Simulation summary

r2SCAN gives CdO6TeTi in #162 a formation enthalpy of -1.8 eV per atom. r2SCANh gives Sn5SrTe6 in #12 a calculated minimum direct band gap of 0.903 eV. MACE-MPA-0 (machine-learned potential) gives HgPbSe2 in #123 a cell volume per atom of 28 Å³ per atom. PBEsol gives GaBSi4P2 in I-4 a formation enthalpy of -0.1 eV per atom. HSE06+D3 predicts that C26H34N4 in #2 (at a pressure of 2 GPa) has a longest H bond length in the first coordination shell of 1.103 Å and a relative volume variation of -10.85 %. PBEsol gives Ge2W in #180 a formation enthalpy of 0.1 eV per atom. rev-vdW-DF2 gives CSe2 in #167 (at a pressure of 1 GPa) a calculated minimum direct band gap of 2.184 eV. HSE06+D3(BJ) gives Cl6Cu2Mo in #148 (biaxially strained by +0.75% in the (0001) plane) a maximum spin magnetic moment on a single atom of 1.783 μB. PBEsol predicts that MoN4Ru2Ti in #164 (at a pressure of 9 GPa) has a cell volume per atom of 9 Å³ per atom. r2SCAN predicts that Cl6Cs2NaTi in #225 (at a pressure of 1.5 GPa) (remark: doubtful: the run may have ended in a false, metastable or unconverged electronic or spin state) has a calculated VBM–CBM gap of 0.0 eV. TM predicts that As2CuIrLa2O2 in #115 has an electronic density of states near the Fermi level (within about 0.2 eV) of 0.418 states/eV per atom. HISS gives Br2Cr2OS in #59 (at a pressure of 1 GPa) a calculated VBM–CBM gap of 2.7 eV. HSE06 gives BiCa2IrO6 in #148 (remark: doubtful: the run may have ended in a false, metastable or unconverged electronic or spin state) a cell volume per atom of 13 Å³ per atom. OFR2 predicts that Ti2PtPdGa2 in P-6m2 has a cell volume per atom of 15 Å³ per atom. PBEsol gives FeNi4Zn3 in #123 (biaxially strained by -1% in the (001) plane) an elastic strain energy of 0.952 meV per atom and a mean in-plane stress σ_∥ (positive = tensile) of -1.405 GPa. PBEsol gives Cs2AgBiCl6 double perovskite in Fm-3m a direction-averaged hole mass m_h (harmonic mean) of 0.393 m_0. LDA gives F12MnSnTl4 in #166 (at a pressure of 2 GPa) a total magnetic moment per atom of 0.2 μB per atom. MACE-MPA-0 (machine-learned potential) gives Ba3NbO5 in Immm (remark: without LO-TO splitting) a highest optical phonon frequency at Γ of 455 cm⁻¹. GW (G0W0@PBEsol) gives Xe in #229 a calculated minimum direct band gap of 9.516 eV. Experiment gives Xe (solid, Fm-3m) a band gap of 9.33 eV. r2SCAN predicts that Lu4SnTe4 in #12 has a formation enthalpy of -1.4 eV per atom. HSE06 gives beta-HgS in F-43m a formation enthalpy of -0.2 eV per atom. Experiment gives it a formation enthalpy of -53.6 kJ/mol (metacinnabar, 298 K). PBEsol predicts that NiPW in #189 (uniaxial [0001] strain of -3.6%) has a calculated VBM–CBM gap of 0.0 eV. r2SCAN predicts that GeMgO4Zn in #8 (at the lattice parameters of MgZnHfO4) (remark: doubtful: a control may not isolate what it is meant to, or may not be quite as described) has an average nearest-neighbor distance ⟨d_NN⟩ of 1.934 Å and a mean distance between the germanium site and the 6 closest atoms of 2.012 Å. r2SCAN predicts that PdSn3 in #64 (biaxially strained by -1% in the (001) plane) has a cell volume per atom of 23 Å³ per atom. In experiments on unstrained PdSn3 (Cmce), the volume is 22.60 Å³/atom (diffraction). OFR2 predicts that Zr6CuSn in Pm-3 has an electronic density of states near the Fermi level (within about 0.2 eV) of 0.690 states/eV per atom. LDA gives CaMg in #221 an electronic density of states near the Fermi level (within about 0.2 eV) of 0.904 states/eV per atom, a mean Fermi velocity ⟨v_F⟩ of 5.088 10⁵ m/s, a polycrystalline shear modulus in the Voigt-Reuss-Hill approximation of 15.10 GPa, a Hill Young's modulus E_H of 38.57 GPa, a C11 of 36.55 GPa and a C12 of 24.92 GPa. LDA gives Co8Ta3W in #160 (without spin polarization) an electronic density of states near the Fermi level (within about 0.4 eV) of 1.489 states/eV per atom. BEEF-vdW gives AgGe3Sr in #107 a formation enthalpy of -0.2 eV per atom. PBEsol gives HfMo2Sn in #11 a mean distance between the molybdenum site and the 14 closest atoms of 2.982 Å. r2SCANh gives CdO4Pb2Zn in #44 a calculated VBM–CBM gap of 2.5 eV. LDA gives BBiMnO in #26 an electronic density of states near the Fermi level (within about 0.4 eV) of 0.460 states/eV per atom and a maximum spin magnetic moment on a single atom of 3.510 μB. r2SCAN+rVV10 predicts that RuTaW6 in #123 has a cell volume per atom of 16 Å³ per atom.